First-principles data

- LuCo4B4 (P4_2/n): r2SCAN K_0 231 GPa
- SnHPO3 (Cmce): an optimally tuned hybrid (PBE-based) tuned percentage of short-range HF exchange 48.3 %, mean-square spread of the Wannier orbital chosen for optimal tuning 2.49 Å²
- Sr2Y2Cu5Al (R3m): r2SCAN Wulff-shape surface energy Σγ_hkl A_hkl/ΣA_hkl 0.62 J m-2, relative area of the most exposed facet family in the Wulff construction 58 %, Wulff shape flatness 2.82, equilibrium crystal shape (ECS) elongation 1, sphericity of the equilibrium crystal shape 0.77, formation energy ΔE_f for a 5 nm crystallite -0.081 eV per atom
- ZnGa2S4 (Fd-3m): r2SCAN formation enthalpy -0.8 eV per atom
- chalcopyrite ZnGeP2 (I-42d): HSE06+D3 magnetization M 0.0 μ_B/atom
- BaHg3ZnTe5 (P212121): HSE06 calculated energy band gap 0.8 eV
- rutile TiO2 (P42/mnm): r2SCAN+U magnetization M 0.0 μ_B/atom
- LaYN2 (Pnma): r2SCAN V/N 19 Å3/atom
- InBS3 (R-3c): HSE06 with spin-orbit coupling calculated energy band gap 1.5 eV
- Cs24Sn7As2Te23 (P1), (-111) slab: r2SCAN E_surf 0.2 J m-2
- CuTaS3 (P-1): HSE06 calculated energy band gap 0.6 eV [experimental value: CuTaS3 (Pnma): optical gap = 1.0 eV (roughly, at an unstated temperature, by diffuse reflectance, on a powder)]
- Sc5Se6S2 (R-3m): r2SCAN+rVV10 V/N 24 Å3/atom
- Ti3IrO (Pnma), (001) slab: r2SCAN work function 3.0 eV
- Y10O9(O2)6 (C2/m): r2SCAN+rVV10 K_0 150 GPa
- WPd3 (R-3m), (0001) slab, slab: large: r2SCAN H adsorption energy (r2SCAN) -0.06 eV, OH adsorption energy using the regularized-restored SCAN (r²SCAN) functional 0.19 eV, r2SCAN adsorption energy of H relative to that of OH -0.25 eV
- Cs2Sn2O3 (I213): r2SCAN formation enthalpy -1.6 eV per atom